| compound | symmetry | case | functional | remark | volume [Å³/atom] | experiment |
|---|---|---|---|---|---|---|
| Cs₂TlVSe₄ | I-42m, no. 121 | external pressure of 2 GPa | GGA-PBEsol | - | 31.0 | - |
| Hf3RuCd2 | P4/mmm | - | PET-OMat-S (machine-learned potential) | - | 20.0 | - |
| BaAg2PtAu | I4mm | - | GGA-PBEsol | - | 22.3 | - |
| ScAlGe | I4/mmm, no. 139 | - | GGA-PBEsol | - | 17.5 | - |
| ordered CdS₀.₂₅Se₀.₅Te₀.₂₅ | I-42m, no. 121 | - | GGA-PBEsol | - | 28.6 | - |
| Ti3C | Immm | - | DFT-LDA | - | 13.8 | - |
| YNi₃Cu₂ | P6/mmm, no. 191 | -0.75% (0001) biaxial strain | WC | - | 13.3 | - |
| BeHg₃S₄ | P-43m, no. 215 | - | SOGGA | - | 21.8 | - |
| fluorite-type PtSn₂ | Fm-3m, no. 225 | -1.2% (110) biaxial strain | optB88-vdW | - | 24.2 | unstrained PtSn2 (Fm-3m): volume 22.19 Å³/atom (diffraction) |
| Li3CeBi2 | P-3m1 | - | DFT-LDA | - | 22.0 | volume 23.63 Å³/atom (200 K, diffraction) |
| Cs₂HgGeCl₆ | Fm-3m, no. 225 | - | HSE12 | - | 30.0 | - |
| rhodium aluminide | P2₁3, no. 198 | - | r²SCAN-L | - | 13.9 | - |
| wurtzite-derived Mg₂PN₃ | - | +1% uniaxial deformation along [001] | r²SCAN | - | 10.8 | unstrained Mg2PN3 (Cmc21): volume 10.87 Å³/atom (diffraction) |
| MgCd₂S₂Se | I-4m2, no. 119 | - | r²SCAN | - | 25.5 | - |
| ordered SrRu₂SiAs₀.₅P₀.₅ | Amm2, no. 38 | - | MACE-MPA-0 (machine-learned potential) | - | 18.8 | - |
| Lu₂ScCo₃C₆ | C2, no. 5 | - | N12 | - | 10.7 | - |
| InAl3Ga2N6 | Cm | - | PET-OMAD-S (machine-learned potential) | - | 11.5 | - |
| Sc₂AsTe | R-3m, no. 166 | - | GGA-PBEsol | - | 22.1 | - |
| Ta₅Co | Cmmm, no. 65 | - | r²SCAN+rVV10 | - | 16.7 | - |
| Ag₂CdGeSe₃Te | Cm, no. 8 | -0.8% (010) biaxial strain | GGA-PBEsol | - | 26.8 | - |
| Mg₄Cd₂TeSe₅ | P1, no. 1 | - | r²SCAN | - | 28.2 | - |
| ScCu₄In | F-43m, no. 216 | +2.4% uniaxial deformation along [001] | HSE | - | 14.9 | - |
| RbPtF₆ | R-3m, no. 166 | - | r²SCAN+D3(BJ)+SOC | doubtful: the cell's symmetry or starting geometry may have kept it from a lower structure | 15.9 | - |
| SrAl2Te4 | I422 | - | WC | - | 32.3 | - |
| tantalum(V) oxide | Cmmm, no. 65 | +2.4% (100) biaxial strain | vdW-DF-cx | - | 14.3 | unstrained Ta2O5 (Pmmm): volume 12.73 Å³/atom (diffraction) |
| vanadium tetraphosphide | C2/m, no. 12 | - | GGA-PBEsol | - | 15.1 | - |
| KNi₂Se₂ | I4/mmm, no. 139 | external pressure of 12 GPa | HISS | doubtful: it relaxed to a cell whose proportions differ from the given one's by over 8% | 16.6 | KNi2Se2 (I4/mmm) at ambient pressure: volume 20.49 Å³/atom (300 K, diffraction) |
| SrAlF₆ | Fm-3m, no. 225 | - | TPSS | - | 19.0 | - |
| aluminium thiophosphate | I-4, no. 82 | +0.5% (001) biaxial strain | PET-OMat-S (machine-learned potential) | - | 23.8 | unstrained AlPS4 (P222): volume 23.99 Å³/atom (diffraction) |
| GeSi3O8 | P-4 | - | SevenNet-l3i5+D3(BJ) (machine-learned potential) | - | 14.9 | - |
| Mo₃S₂Se₄ | P-3m1, no. 164 | - | vdW-DF2 | - | 22.6 | - |
| ordered MgGeAs₀.₅P₁.₅ | C2, no. 5 | - | PET-OMAD-S (machine-learned potential) | - | 22.6 | - |